We ran r2SCAN meta-GGA on BaSrPbF6 (space group Imm2, #44) (+2% strain along [100], no Poisson relaxation) and found that its calculated lowest direct band-gap energy E_dir is 5.749 eV.
When Ag2BiSbO4 (space group C2, #5) is calculated with HSE06 hybrid DFT, the calculated lowest direct band-gap energy E_dir is 2.058 eV and the hole effective mass m_h* harmonically averaged over directions is 2.386 mₑ.
We ran DD-RSH-CAM on PbPdSe2O6 (space group C2/c, #15) and found that its calculated lowest direct band-gap energy E_dir is 5.112 eV.
When Sc2InSe4Cl (space group C2/m) is calculated with HSE06 hybrid DFT, the calculated lowest direct band-gap energy E_dir is 1.634 eV.
We ran HSE06 hybrid DFT on In3Ga3AsN5 (space group Pm) and found that its calculated lowest direct band-gap energy E_dir is 1.153 eV and its hole effective mass m_h* harmonically averaged over directions is 0.316 mₑ.
We ran HSE06+D3(BJ) on C10H5ClF2As2OS (space group P-1, #2) and found that its calculated lowest direct band-gap energy E_dir is 2.712 eV.
We ran BEEF-vdW on NaCuSe (space group P63/mmc, #194) (remark: doubtful: the gap is so narrow that the bands may be crossed or inverted) and found that its calculated lowest direct band-gap energy E_dir is 0.037 eV.
We ran HSE06 hybrid DFT on TaNbPdS6 (space group Cm, #8) (remark: doubtful) and found that its calculated lowest direct band-gap energy E_dir is 0.549 eV.
When CaV2O2F8 (space group C2/m, #12) (under 1 GPa) is calculated with r2SCANh, the calculated lowest direct band-gap energy E_dir is 4.504 eV.
We ran HSE06 hybrid DFT on cobalt(III) bromide (space group C2/m, #12) and found that its calculated lowest direct band-gap energy E_dir is 2.404 eV.
When stannite-type Cu2CdSiTe4 (+2.4% (110) biaxial strain) is calculated with r2SCAN meta-GGA, the calculated lowest direct band-gap energy E_dir is 0.495 eV.
We ran HSE06 hybrid DFT on Rb2CaPbBr6 (space group Fm-3m, #225) (in the Cs2CaPbBr6 lattice) and found that its calculated lowest direct band-gap energy E_dir is 4.641 eV and its hole effective mass m_h* harmonically averaged over directions is 1.210 mₑ.
We ran HSE06+D3(BJ) on C6H14O5 (space group C2) and found that its calculated lowest direct band-gap energy E_dir is 7.651 eV and its hole effective mass m_h* harmonically averaged over directions is 2.365 mₑ.
We ran HSE06+D3 on C6H2B2Cl2O4 (space group P-1) and found that its calculated lowest direct band-gap energy E_dir is 4.691 eV.
When PtZr3S6Se2 (space group R-3m, #166) (+1.6% strain along [0001], no Poisson relaxation) is calculated with HSE06 hybrid DFT, the calculated lowest direct band-gap energy E_dir is 1.250 eV, the strain energy per atom is 1.313 meV atom⁻¹ and the uniaxial stress σ (positive in tension) is 1.227 GPa.
When YScIn2N4 (space group I-4m2, #119) is calculated with LMBJ, the calculated lowest direct band-gap energy E_dir is 2.357 eV.
We ran HSE06 hybrid DFT on Pb7STe6 (space group C2/m) (-0.5% biaxial strain in the (001) plane) and found that its calculated lowest direct band-gap energy E_dir is 1.047 eV.
When AlSiO3 (space group P-31m, #162) (+1.5% (0001) biaxial strain) is calculated with GW (G0W0@r2SCAN), the calculated lowest direct band-gap energy E_dir is 8.304 eV.
We ran PBE0 on C6H22N2O6P2 (space group P21/c, #14) and found that its calculated lowest direct band-gap energy E_dir is 9.029 eV.
When Sr3AsClBr2 (space group P4/mmm, #123) (+1% (001) biaxial strain) is calculated with HSE06 hybrid DFT, the calculated lowest direct band-gap energy E_dir is 2.350 eV, the hole effective mass m_h* harmonically averaged over directions is 0.415 mₑ, the strain energy per atom is 1.545 meV atom⁻¹ and the avg. in-plane stress (+ = tension) is 0.804 GPa.
When Al3BAs4 (space group Cm) (on the lattice of Ga3BAs4) is calculated with r2SCANh, the calculated lowest direct band-gap energy E_dir is 1.717 eV.
We ran HSEsol on Cu2CdGeTe4 (space group I-4, #82) (-3% (001) biaxial strain) and found that its calculated lowest direct band-gap energy E_dir is 0.410 eV.
When Sr2ZnO3 (space group P-3m1, #164) (in the Ca2ZnO3 lattice) is calculated with LMBJ, the calculated lowest direct band-gap energy E_dir is 4.992 eV.
We ran HSE06 hybrid DFT on Sn2H2Cl4 (space group P21/c, #14) (under 1 GPa) and found that its calculated lowest direct band-gap energy E_dir is 4.297 eV and its hole effective mass m_h* harmonically averaged over directions is 1.510 mₑ.
We ran revM06 on Ge6Se5Te (space group C2/m, #12) (under 2 GPa) and found that its calculated lowest direct band-gap energy E_dir is 1.358 eV.
When Cs2KGaF6 (space group Fm-3m) is calculated with TPSS, the calculated lowest direct band-gap energy E_dir is 6.812 eV.
We ran EV93 on GaAl2P3 (space group Cc, #9) (+2% uniaxial strain parallel to [100]) and found that its calculated lowest direct band-gap energy E_dir is 2.466 eV.
When GaB2N2As (space group Fmm2, #42) (in the AlB2N2As lattice) is calculated with r2SCAN+rVV10, the calculated lowest direct band-gap energy E_dir is 1.061 eV.
When AlB4N3P2 (space group Fmm2, #42) is calculated with HSE06 hybrid DFT, the calculated lowest direct band-gap energy E_dir is 1.975 eV.
We ran DD-r2SCANH on mercury(II) cyanamide (space group P21/c, #14) (-1.5% equibiaxial strain in (001), other strain components zero) and found that its calculated lowest direct band-gap energy E_dir is 3.677 eV and its median photon energy hν for optical transitions is 8.272 eV.
We ran evGW0@r2SCAN on coesite (silica) and found that its calculated lowest direct band-gap energy E_dir is 9.441 eV and its median photon energy hν for optical transitions is 17.34 eV. When SiO2 (P42/mnm) is measured, the optical gap is 8.75 eV (single crystal, 290 K, optical absorption threshold).
We ran HSE06 hybrid DFT on SnCl2F (space group I4/mmm) (at 6 GPa) and found that its calculated lowest direct band-gap energy E_dir is 2.591 eV.